C10H12O3N2 [P1]
functional: r2SCAN + spin-orbit coupling
SOC-corrected r2SCAN band gap: 5.00 eV

FrHgCl2 [I4mm]
functional: r2SCAN + spin-orbit coupling
SOC-corrected r2SCAN band gap: 0.59 eV

CaZr(BO3)2 (calcium zirconium borate) [R-3]
functional: r2SCAN + spin-orbit coupling
SOC-corrected r2SCAN band gap: 5.05 eV

Cs2Ca2BiSb [P4mm]
functional: r2SCAN + spin-orbit coupling
SOC-corrected r2SCAN band gap: 1.56 eV

CsRb2KCl4 [P2/m]
functional: r2SCAN + spin-orbit coupling
SOC-corrected r2SCAN band gap: 5.51 eV

kermesite (antimony oxysulfide) [P-1]
functional: r2SCAN + spin-orbit coupling
SOC-corrected r2SCAN band gap: 1.47 eV

Cs5Au4I [P4/mmm]
functional: r2SCAN + spin-orbit coupling
SOC-corrected r2SCAN band gap: 1.61 eV

Bi4MgS7 [Cm]
functional: r2SCAN + spin-orbit coupling
SOC-corrected r2SCAN band gap: 0.69 eV

Nb15MoO40F [C2]
functional: r2SCAN + spin-orbit coupling
SOC-corrected r2SCAN band gap: 2.34 eV

MgZnNI [Pnma]
functional: r2SCAN + spin-orbit coupling
SOC-corrected r2SCAN band gap: 2.97 eV

Sr2AcSbO6 [P2_1/c]
functional: r2SCAN + spin-orbit coupling
SOC-corrected r2SCAN band gap: 4.00 eV

LiRa2ReO6 [Fm-3m]
functional: r2SCAN + spin-orbit coupling
SOC-corrected r2SCAN band gap: 2.34 eV

AgGa5Se4S4 [P-42m]
functional: r2SCAN + spin-orbit coupling
SOC-corrected r2SCAN band gap: 0.94 eV

TlTaS3 [Pnma]
functional: r2SCAN + spin-orbit coupling
SOC-corrected r2SCAN band gap: 0.73 eV
experimental value: band gap = 0.78 eV (chain structure of edge-sharing double octahedra, powder, optical measurement)

C12H28Cd3N30O2 [C2]
functional: r2SCAN + spin-orbit coupling
SOC-corrected r2SCAN band gap: 3.29 eV

Sr2SeS [R3m]
functional: r2SCAN + spin-orbit coupling
SOC-corrected r2SCAN band gap: 2.67 eV

C36H30Cl4O2P2Ti [P-1]
functional: r2SCAN + spin-orbit coupling
SOC-corrected r2SCAN band gap: 2.67 eV

Lu2O2(SO4) (lutetium oxysulfate) [C2/c]
functional: r2SCAN + spin-orbit coupling
SOC-corrected r2SCAN band gap: 5.98 eV

Lu4Hf3O12 [P-1]
functional: r2SCAN + spin-orbit coupling
SOC-corrected r2SCAN band gap: 4.89 eV

CaAl2Se2S2 [Cccm]
functional: r2SCAN + spin-orbit coupling
SOC-corrected r2SCAN band gap: 3.76 eV

SrZnOSe [P2_12_12_1]
functional: r2SCAN + spin-orbit coupling
SOC-corrected r2SCAN band gap: 2.70 eV

ScGaO3 [P6_3/mmc]
functional: r2SCAN + spin-orbit coupling
SOC-corrected r2SCAN band gap: 3.55 eV

VFeBeAl [F-43m]
functional: r2SCAN + spin-orbit coupling
SOC-corrected r2SCAN band gap: 0.45 eV

Lu4N2S3 [C2/m]
functional: r2SCAN + spin-orbit coupling
SOC-corrected r2SCAN band gap: 1.70 eV